Simulation summary

According to HSE06, half-Heusler TiPdGe (ε_biax = -1.5% in the (110) plane) has a mean atomic volume of 16.8 Å³ per atom. When unstrained TiPdGe (P-62m) is measured, the volume is 15.52 Å³/atom (293 K, diffraction). According to LAK, rock-salt ScS (Fm-3m) (-1.5% uniaxial strain along [001]) has a mean atomic volume of 18.0 Å³ per atom. In the lab, unstrained ScS (Fm-3m) shows a volume of 17.23 Å³/atom (diffraction). At the HISS level, SrPdMnSi₂ (F222, orthorhombic) (remark: doubtful) shows a mean atomic volume of 19.1 Å³ per atom. According to r2SCAN, Sr₄PtAu (P-1, triclinic) has a mean atomic volume of 40.9 Å³ per atom. At the PET-MAD-S 1.6 (machine-learned potential) level, HfNb2 (Cmmm) shows a mean atomic volume of 19.5 Å³ per atom. At the PBEsol level, SrSeF₆ (C2/m, monoclinic) (remark: doubtful) shows a mean atomic volume of 19.3 Å³ per atom. At the PBEsol level, TiCuGa₂ (C2/m, monoclinic) shows a mean atomic volume of 14.0 Å³ per atom. At the r2SCAN level, Hf₆MoWCo₄ (I4/mmm, tetragonal) shows a mean atomic volume of 16.4 Å³ per atom. According to PBEsol, SrAg2Al2 (I4/mmm) has a mean atomic volume of 21.7 Å³ per atom. According to LDA, GeClBr (C2/m, monoclinic) (at p = 2 GPa) has a mean atomic volume of 23.8 Å³ per atom. At the Stillinger-Weber (force field) level, CdHgS₂ (P3m1, trigonal) shows a mean atomic volume of 25.0 Å³ per atom. At the MACE-MPA-0 (machine-learned potential) level, ZnGa₂SiP₄ (I-42m, tetragonal) shows a mean atomic volume of 20.2 Å³ per atom. At the r2SCAN+rVV10 level, Zr₃MnO (Pm-3m, cubic) shows a mean atomic volume of 17.5 Å³ per atom. At the r2SCAN+rVV10 level, Ag₅Sn (P-62m, hexagonal) shows a mean atomic volume of 17.9 Å³ per atom. According to r2SCAN, WCo₃Si₄ (R3, rhombohedral) has a mean atomic volume of 11.8 Å³ per atom. At the r2SCAN level, CdHg₂ZnS₄ (Amm2, orthorhombic) shows a mean atomic volume of 24.1 Å³ per atom.